Computed values

Task: estimate the CHGNet 0.3.0 (machine-learned potential) result for 27R-SiC (+1.2% uniaxial strain along [1-100]).
Answer: volume 10.5 A^3/atom
In experiments on unstrained SiC (27-layer polytype, R3m), the volume is 10.34 Å³/atom (diffraction).

Task: estimate the PET-OMat-S (machine-learned potential) result for Al2InSc4N7 (R3m) (+0.75% uniaxial strain along [1-100]).
Answer: volume 10.9 A^3/atom

Task: estimate the PBEsol result for ordered Ge1.5Si1.5N4 (Pm).
Answer: volume 11.6 A^3/atom

Q: What does PET-OMat-S (machine-learned potential) give for Sn2CuAu (Pnnm)?
A: The volume is 21.8 A^3/atom.

Task: estimate the PET-OMat-S (machine-learned potential) result for PbIn2P2 (Cmcm) (+0.8% uniaxial strain along [100]).
Answer: volume 25.9 A^3/atom

Q: What does PBEsol give for Ruddlesden-Popper Sr2TiO4 (I4/mmm)?
A: The volume is 13.4 A^3/atom.
When it is measured, the volume is 13.58 Å³/atom (diffraction).

Q: What does GFN1-xTB (tight binding) give for InGa2As3 (P63mc)?
A: The volume is 24.5 A^3/atom.

Task: estimate the MS2 result for Pb3Ge5 (Pm).
Answer: volume 28.0 A^3/atom

Task: estimate the PBE result for trigonal Te (P3121).
Answer: volume 35.0 A^3/atom
Measurements on it find a volume of 33.99 Å³/atom (diffraction).

Q: What does LDA give for Sn2Cu5Ag (Pm) (+0.8% uniaxial strain along [001])?
A: The volume is 14.2 A^3/atom.

Q: What does PBE+D3 give for rock-salt CaO (Fm-3m)?
A: The volume is 13.8 A^3/atom.
In experiments on it, the volume is 13.92 Å³/atom (298 K, diffraction).

Task: estimate the PBEsol result for Ge3Si2 (R-3m).
Answer: volume 21.6 A^3/atom